First-principles data

r²SCAN run on cubic Mo15Os (Pm-3m) finished: bulk modulus = 281 GPa
r²SCAN+D4 run on monoclinic LiNO2·H2O (P21/c) finished: volume = 10 Å³ per atom [experimental value: volume = 10.53 Å³/atom (diffraction)]
r²SCAN run on tetragonal Y7NbV8O32 (I-4) finished: net moment = 0.0 μB per atom
r²SCAN+rVV10 run on trigonal Ni2V4O9 (P-3c1), (01-12) surface plane finished: surface energy = 1.5 J/m²
r²SCAN run on orthorhombic cesium dinitramide (Pca21) finished: volume = 16 Å³ per atom
r²SCAN run on hexagonal MgCo6P4 (P-6m2) finished: shear modulus = 101 GPa, Young's modulus = 262 GPa
r²SCAN run on Sc3In5 (Cmmm) finished: volume = 22 Å³ per atom
an optimally tuned hybrid (PBE-based) run on monoclinic CsTaI6 (C2/c) finished: tuned share of exact exchange at short range = 38.6 %, spread of the Wannier function that it's tuned on = 2.75 Å²
r²SCAN run on Fe5Al2Ge (I4/mmm) finished: net moment = 0.0 μB per atom
r²SCAN+rVV10 run on tetragonal Ti8CO4 (P-4m2) finished: elongation of the equilibrium shape = 1.03, flatness of the equilibrium shape = 1, share of the equilibrium shape on its main form of face = 56.1 %, mean surface energy of the equilibrium shape = 1.86 J/m², formation energy of a 5 nm particle = -1.742 eV per atom, sphericity of the equilibrium shape = 0.86
r²SCAN+rVV10 run on orthorhombic BaZnS2 (Pnma) finished: density = 4.53 g/cm³, energy above competing phases = 27 meV/atom, cohesive energy = 4.20 eV/atom
r²SCAN+rVV10 run on rhombohedral Ba2SeS (R-3m), (10-14) surface plane finished: ionization potential = 4.4 eV
r²SCAN run on cubic Hf2Rh3In2 (Pn-3m) finished: bulk modulus = 163 GPa
evGW0 from r²SCAN run on orthorhombic ZnGaAlO4 (Imma) finished: least direct gap by evGW0 = 6.45 eV
r²SCAN run on tetragonal Mn4Si7 (P-4c2) finished: density = 5.39 g/cm³, energy above competing phases = 18 meV/atom, cohesive energy = 4.39 eV/atom [experimental value: density = 5.186 g/cm³ (tetragonal Mn4Si7 type)]
r²SCAN run on orthorhombic HfPt3 (Pmmn) finished: energy of formation = -1.1 eV per atom [experimental value: HfPt3 (P63/mmc): formation enthalpy = -513 kJ/mol (298 K)]